First-principles data

| Crystal | Symmetry | System | Functional | Remark | Result | experiment |
|---|---|---|---|---|---|---|
| HfSn3S7Se | P3m1 | - | SevenNet-0+D3(BJ) (machine-learned potential) | - | single-crystal elastic constant C44 8.70 GPa | - |
| Sb2SeTe2 | - | atomically thin sheet, uniaxially strained by +1.5% along a shortest lattice vector | r2SCAN | - | electron effective mass m* 0.12 m₀ | - |
| Ir2GeSi | P21/m | - | PBE | doubtful: it includes the strain energy of another functional's geometry | formation energy from the elements -0.46 eV per atom | - |
| CuNaBr2 | R-3m, rhombohedral | - | r2SCAN | - | atomic volume 22.3 Å^3/atom | - |
| In2Cu | Immm, orthorhombic | - | PBEsol | - | atomic volume 19.9 Å^3/atom | - |
| Cd4P2Se | P-6m2 | - | PET-OMAD-S (machine-learned potential) | - | arithmetic mean of the Voigt and Reuss shear moduli 10.54 GPa; Young's modulus (Voigt–Reuss–Hill average) 29.40 GPa; single-crystal elastic constant C11 88.70 GPa; single-crystal elastic constant C12 52.97 GPa; single-crystal elastic constant C13 21.51 GPa; single-crystal elastic constant C33 64.37 GPa | - |
| Ta | Im-3m, cubic | - | r2SCAN | - | atomic volume 18.1 Å^3/atom | volume 18.01 Å³/atom (diffraction) |
| Ba2TiPbO6 | Amm2 | -4.5% uniaxial strain along [100] | MACE-MPA-0+D3(BJ) (machine-learned potential) | - | strain energy E_s 15.99 meV atom⁻¹; stress along the uniaxial loading direction (positive for tension) -7.388 GPa | - |